Simulation summary

formula  space group  case  theory  remark  result  lab value
SnSi4C5  I-4  neutral C vacancy (next to 3 Si and 1 Sn), 30-atom cell  HSE06+D3(BJ)  -  computed widest gap near the Fermi level 1.342 eV; computed gap between filled and empty levels 1.105 eV  -
ZnAl6SiN8  Pm, no. 6  O atom occupying a N lattice site (O_N) (site 1 of 6), 1 out of 16  WC  -  computed widest gap near the Fermi level 3.289 eV; computed gap between filled and empty levels 0.000 eV  -
SiGe  P3m1, no. 156  neutral Si vacancy defect (Vac_Si), cell size N_atoms = 36  HSE06  doubtful: the step to a band edge, which was taken from another method's bands, may not hold here  computed widest gap near the Fermi level 0.257 eV; computed gap between filled and empty levels 0.000 eV  Si0.5Ge0.5 (alloy, amorphous): optical gap 1.43 eV (film, hydrogenated a-Si,Ge:H, about 50 at.% Ge, magnetron sputtered, Tauc plot)
K2Be2AsP  P-6m2, no. 187  -  HSE06  -  computed widest gap near the Fermi level 1.592 eV; computed gap between filled and empty levels 1.592 eV  -
thiospinel magnesium thiochromite  -  Pd atom occupying a Cr lattice site (Pd_Cr), 25% Pd substitution  r2SCAN  doubtful: the moment doesn't fit the electron count, so bands are partly filled on this k-mesh  computed widest gap near the Fermi level 0.203 eV; computed gap between filled and empty levels 0.000 eV  -
rock-salt rubidium bromide  Fm-3m, no. 225  neutral Br vacancy defect (Vac_Br), cell size N_atoms = 32  HSE06  -  computed widest gap near the Fermi level 4.348 eV; computed gap between filled and empty levels 0.381 eV; largest spin moment on one atom 0.009 μB  undoped RbBr (Fm-3m): optical gap 6.6 eV (lowest absorption peak)
MgZnO2  Cmmm, no. 65  -  PBE  -  computed widest gap near the Fermi level 2.002 eV; computed gap between filled and empty levels 2.002 eV  MgZnO2 (alloy, P63mc): band gap 4.5 eV (film)
Ge2Si3  P-1, no. 2  As atom occupying a Si lattice site (As_Si) (next to 3 Ge and 1 Si), 1 out of 18  PBE  -  computed widest gap near the Fermi level 0.448 eV; computed gap between filled and empty levels 0.000 eV  -
GaIn2P2As  P3m1  neutral P vacancy (next to 1 Ga and 3 In), 24-atom cell  HSE06  -  computed widest gap near the Fermi level 0.509 eV; computed gap between filled and empty levels 0.000 eV  -
GeSiO4  P-421m  Ga substituting for Ge, 1 in 4  revPBE+D3(BJ)  -  computed widest gap near the Fermi level 2.846 eV; computed gap between filled and empty levels 0.000 eV  -
WMoS3Te  P3m1  Se substituting for S (site 1 of 3), 1 in 12  HSE06@PBE  -  computed widest gap near the Fermi level 0.969 eV; computed gap between filled and empty levels 0.969 eV  -
Ca2BiNbO6  Amm2  -  HSEsol  -  computed widest gap near the Fermi level 4.272 eV; computed gap between filled and empty levels 4.272 eV  -